We ran PBE+U on Cd3VRhO6 (P-1) and found that its volume is 13.2 Å³/atom.
When PtNi3GeSi3 (Pm) (+0.5% biaxial strain in the (001) plane) is calculated with GGA-PBEsol, the volume is 13.0 Å³/atom.
When Ba2ZrTiO6 (Pmm2) (-1.6% uniaxial strain along [100]) is calculated with PET-OMat-S (machine-learned potential), the volume is 14.3 Å³/atom.
When rutile-type CaCl2 is calculated with PET-MAD-S 1.6 (machine-learned potential), the volume is 28.6 Å³/atom. In experiments on CaCl2 (Pnnm), the volume is 28.09 Å³/atom (diffraction).
When Ta3Hf2O10 (C2/m) is calculated with GGA-PBEsol, the volume is 10.3 Å³/atom.
We ran PET-OMAD-S (machine-learned potential) on AgScSTe (Pmm2) and found that its volume is 22.2 Å³/atom.
When CaVAsO6 (Cm) is calculated with r²SCAN, the volume is 14.3 Å³/atom.
When YTh (Pm-3m) is calculated with GGA-PBEsol, the volume is 30.8 Å³/atom.
When ordered CuS0.75Se0.25 (P3m1) is calculated with MACE-MPA-0 (machine-learned potential), the volume is 18.8 Å³/atom.
We ran GGA-PBEsol on ordered InGa0.5Al0.5O3 (R3) (+1.5% biaxial strain in the (10-10) plane) and found that its volume is 11.1 Å³/atom.
When ordered Si2.5Ge0.5N4 (Cc) (-1% biaxial strain in the (001) plane) is calculated with GGA-PBEsol, the volume is 10.7 Å³/atom.
When Ge6Si5C (P3m1) (-2.4% biaxial strain in the (11-20) plane) is calculated with SevenNet-0 (machine-learned potential), the volume is 19.8 Å³/atom.
We ran SevenNet-l3i5 (machine-learned potential) on Ni2CoRu (Cc) (+2.4% uniaxial strain along [100]) and found that its volume is 11.6 Å³/atom.
When MgZnO2 (Pmc21) is calculated with r²SCAN, the volume is 11.8 Å³/atom.
When epsilon-Fe (+1.5% biaxial strain in the (0001) plane) is calculated with GGA-PBEsol, the volume is 10.0 Å³/atom. Experimentally, unstrained Fe (Im-3m) has a volume of 11.84 Å³/atom (diffraction).
When GeTi3O8 (P-4m2) is calculated with GGA-PBEsol, the volume is 11.2 Å³/atom.